{"formula": "rhombohedral RuLiO₃", "sg": "#148", "xc": "vdW-DF", "remark": "doubtful: it includes the strain energy of another functional's geometry", "formation energy [eV per atom]": -1.46}
{"formula": "tetragonal Ag₄Lu", "sg": "#87", "xc": "PET-OMAD-S (machine-learned potential)", "volume [Å³ per atom]": 18.3, "experiment": "volume = 18.50 Å³/atom (diffraction)"}
{"formula": "orthorhombic Cu₅Pd₄", "sg": "#71", "xc": "DFT (PBEsol)", "remark": "without LO-TO splitting", "highest zone-center phonon [cm⁻¹]": 249}
{"formula": "β-tin monoselenide", "xc": "rVV10", "remark": "doubtful", "electron effective mass [electron masses]": 0.09}
{"formula": "monoclinic Al₂GaYN₄", "sg": "#12", "xc": "DD-PBE0", "calculated band gap [eV]": 2.86}
{"formula": "rhombohedral Al₂Ga₃In₂Sb₇", "sg": "#160", "xc": "DFT (r2SCAN)", "remark": "doubtful: the gap is so narrow that the bands may be crossed or inverted", "calculated band gap [eV]": 0.13}
{"formula": "rhombohedral InSc₂S", "sg": "#166", "xc": "PET-MAD-S 1.6 (machine-learned potential)", "bulk modulus [GPa]": 73}
{"formula": "triclinic Ni₃Mn₃Fe", "sg": "#1", "xc": "hybrid DFT (HSE06)", "density of states within about 0.4 eV of the Fermi level [states/eV per atom]": 0.385, "spin polarisation near the Fermi level [%]": -3.25, "largest spin moment on one atom [μB]": 3.936}
{"formula": "CsIrS2", "sg": "P63/mmc", "xc": "SCAN", "electron effective mass [electron masses]": 0.40}
{"formula": "In3TiSn2O6", "sg": "C2/m", "case": "C2/m order with 56% unlike pairs", "xc": "DFT (PBEsol)", "density of states within about 0.4 eV of the Fermi level [states/eV per atom]": 0.198, "energy relative to the C2/m order with 67% unlike pairs [meV/atom]": -23.82}
{"formula": "orthorhombic Sn₃Zn₆In₂Sr₄Ge₅", "sg": "#42", "xc": "PET-MAD-S 1.6 (machine-learned potential)", "volume [Å³ per atom]": 23.1}
{"formula": "Ni3AuInBi", "sg": "P-6m2", "xc": "hybrid DFT (HSE06)", "formation energy [eV per atom]": 0.22}
{"formula": "Mn2HgS2Te", "sg": "I-4m2", "xc": "hybrid DFT (HSE06)", "remark": "not the ground state", "largest spin moment on one atom [μB]": 4.480}
{"formula": "GaAl3BN5", "sg": "R3m", "case": "on the lattice of InAl3BN5", "xc": "DFT (PBEsol)", "electron effective mass [electron masses]": 0.41}
{"formula": "rhombohedral Al₄In₃P₄As₃", "sg": "#160", "xc": "DFT (PBEsol)", "electron effective mass [electron masses]": 0.35}
{"formula": "gray As", "sg": "R-3m", "case": "+2% uniaxial strain along [1-100]", "xc": "r2SCAN+D3(BJ)", "remark": "without LO-TO splitting", "highest zone-center phonon [cm⁻¹]": 258, "experiment": "unstrained As (R-3m): highest zone-centre phonon = 255.7 cm⁻¹ (single crystal, Raman scattering at room temperature)"}
{"formula": "tetragonal AlFe₂RuC", "sg": "#123", "xc": "hybrid DFT (HSE06)", "density of states within about 0.2 eV of the Fermi level [states/eV per atom]": 0.230, "spin polarisation near the Fermi level [%]": 12.32, "largest spin moment on one atom [μB]": 2.507}
{"formula": "orthorhombic FeRb₂Se₂", "sg": "#72", "xc": "PBEsol+DMFT", "largest lasting moment of a d shell in the paramagnet [μB]": 3.791, "largest instantaneous moment of a d shell [μB]": 3.822}
{"formula": "PrRhNiSnSb", "sg": "P4/nmm", "xc": "PET-OMat-S (machine-learned potential)", "volume [Å³ per atom]": 20.6}
{"formula": "cubic Pt₃V", "sg": "#221", "case": "pressure: 1.5 GPa", "xc": "DFT (LDA)", "remark": "doubtful", "mean Fermi velocity [10⁵ m/s]": 2.487}
{"formula": "rhombohedral TlScK₂Br₆", "sg": "#146", "xc": "PET-MAD-S 1.6+D3(BJ) (machine-learned potential)", "elastic constant C44 [GPa]": 8.13, "Poisson's ratio (Hill average)": 0.350, "longitudinal speed of sound in a polycrystal [km/s]": 2.392, "transverse speed of sound in a polycrystal [km/s]": 1.148, "elastic Debye temperature [K]": 117.3}
{"formula": "rhombohedral GaAu₃Mg₄", "sg": "#166", "xc": "PET-OMAD-S (machine-learned potential)", "lowest optical phonon at the zone centre (negative if imaginary) [cm⁻¹]": 46.24}
{"formula": "triclinic SnIn₂S", "sg": "#1", "xc": "BEEF-vdW", "remark": "doubtful: it includes the strain energy of another functional's geometry", "formation energy [eV per atom]": -0.16}
{"formula": "orthorhombic Ir₃Pd₃PtFe", "sg": "#25", "case": "spiral magnetic structure, 120° turn angle", "xc": "DFT (LDA)", "magnetic moment [μB per atom]": 0.00}
{"formula": "orthorhombic tridymite (silica)", "sg": "#20", "case": "uniaxial strain ε = +2% along [100]", "xc": "DFT (PBEsol)", "electron effective mass [electron masses]": 0.56, "experiment": "SiO2 (amorphous): electron mass = 0.5 m_e (film, tunnelling effective mass, thermally grown thin oxide, Fowler-Nordheim tunnelling)"}
{"formula": "orthorhombic Sn₄MgN₅", "sg": "#71", "xc": "MS-PBEl", "density of states within about 0.2 eV of the Fermi level [states/eV per atom]": 0.160}
{"formula": "trigonal VRe₂S₄Se₂", "sg": "#156", "xc": "PBEsol+DMFT", "largest lasting moment of a d shell in the paramagnet [μB]": 0.602, "largest instantaneous moment of a d shell [μB]": 1.900, "mass enhancement of the quasiparticles": 1.161}
{"formula": "tetragonal PdNiFe₂", "sg": "#129", "xc": "PBEsol+DMFT", "largest lasting moment of a d shell in the paramagnet [μB]": 2.524, "largest instantaneous moment of a d shell [μB]": 2.756}
{"formula": "orthorhombic Sn₂Li₂La₃", "sg": "#71", "case": "+2.4% biaxial (001) strain at constant perpendicular cell length", "xc": "vdW-DF2", "density of states within about 0.2 eV of the Fermi level [states/eV per atom]": 1.013}
{"formula": "tetragonal ZnIr₂Cr", "sg": "#123", "xc": "DFT (PBEsol)", "lattice constant a [Å]": 2.718, "lattice constant c [Å]": 7.124, "density [g/cm³]": 15.83, "mean distance to the nearest neighbour [Å]": 2.589}
{"formula": "Ag3Sn2Sb", "sg": "P4/mmm", "xc": "DFT (r2SCAN)", "refractive index at 193 nm": 0.735, "extinction coefficient at 193 nm": 1.952}
{"formula": "orthorhombic Ni₂YLaGe₄", "sg": "#38", "case": "-0.75% biaxial strain parallel to (001)", "xc": "DFT (r2SCAN)", "density of states within about 0.2 eV of the Fermi level [states/eV per atom]": 0.411, "energy relative to the unstrained cell [meV/atom]": 1.073, "mean in-plane stress, positive in tension [GPa]": -1.256}